First-principles data

| crystal | symmetry | system | method | remark | calculated energy gap [eV] | measured |
|---|---|---|---|---|---|---|
| GeCSe4 | C2/m | at 3 GPa | DFT-PBE | - | 0.00 | - |
| WMnZn | #40 | - | DFT-PBE | - | 0.00 | - |
| BaCaHf2O6 | I-42m | at 4.5 GPa | DFT-PBEsol | - | 4.18 | - |
| WMo2ReS8 | #25 | uniaxial strain ∥ [010]: +1.2% | GFN1-xTB (tight binding) | doubtful: it relaxed to a cell whose proportions differ from the given one's by over 8% | 0.00 | - |
| NbO2 | I41/a | -2.4% uniaxial strain along [001] | DFT-PBE | doubtful: the gap is so narrow that the bands may be crossed or inverted | 0.09 | NbO2 (distorted rutile, body-centred tetragonal, I41/a): band gap = 0.88 eV (film, resistance versus temperature) |
| In2Te2S | #166 | - | PBE+D3(BJ) | - | 0.00 | - |
| MgZn5O6 | #156 | +3% (10-10) biaxial strain | DFT-PBEsol | - | 0.78 | - |
| WO3 | Pm-3m | +2.4% uniaxial strain along [111] | GW (G₀W₀@PBEsol) | - | 1.10 | unstrained WO3 (P21/c): band gap = 2.6 eV |